First-principles data

Formula  Symmetry  System  Functional  Remark  Result  experiment
L12 FePt3  Pm-3m, cubic  -1.6% biaxial strain in the (001) plane  WC  not the ground state  density of states N(E) averaged over approximately E_F ± 0.2 eV 1.161 states/eV per atom; mean carrier speed at the Fermi energy 3.018 10⁵ m/s; spin polarization near E_F -38.92 %; maximum spin magnetic moment on a single atom 3.132 Bohr magnetons  unstrained FePt3 (Pm-3m): ordered moment = 3.3 μB (for Fe, neutron diffraction)
Ca3Cd2Sb4  C2/m  -  DFT (LDA)  without LO-TO splitting  highest optical phonon frequency at Γ 199 cm^-1  -
KMgVO4  Cmcm, orthorhombic  -  DFT-PBEsol  -  harmonic mean of the directional hole effective masses 2.049 m0  -
Pd2AuSbSn  P3m1, trigonal  -  SCAN  -  theoretical VBM–CBM gap 0.00 eV  -
Ca5MgSe6  Cm  -  DFT (r2SCAN)  -  D_calc 2.875 g cm⁻³; avg. NN distance r_NN 2.727 Å; unit-cell parameter a 7.878 Å; unit-cell parameter b 13.74 Å; cell length c 7.877 Å; conventional unit cell angle β 108.9 deg  -
ω-Nb  -  +3% uniaxial strain along [1-100], other dimensions held  PET-OMAD-S (machine-learned potential)  -  lowest zone-center optical phonon frequency (negative if imaginary) -168.6 cm^-1  -
FePt2Cd  P4/mmm  -  DFT-PBEsol  -  average volume per atom 15.0 Å³ per atom  -
CaCuB  P-6m2, hexagonal  -  DFT (r2SCAN)  -  theoretical VBM–CBM gap 0.00 eV  -
Ga3Al3N5As  P3m1, trigonal  -  DFT-PBEsol  -  density of states N(E) averaged over approximately E_F ± 0.4 eV 0.187 states/eV per atom  -
NaLaSnO4  P4/nmm, tetragonal  -  MACE-MPA-0 (machine-learned potential)  -  stiffness matrix element C44 26.11 GPa; Poisson's ratio (Hill) 0.345; longitudinal sound velocity v_l (polycrystalline) 5.216 km/s; polycrystalline shear wave velocity 2.535 km/s; Debye temperature from elastic wave velocities 344.2 K  -
Ti4Mo3Rh  Pmmm, orthorhombic  -  DFT (r2SCAN)  -  average volume per atom 15.4 Å³ per atom  -
Sr2SH2  P-3m1, trigonal  -  DFT-PBEsol  -  ε_s 9.4  -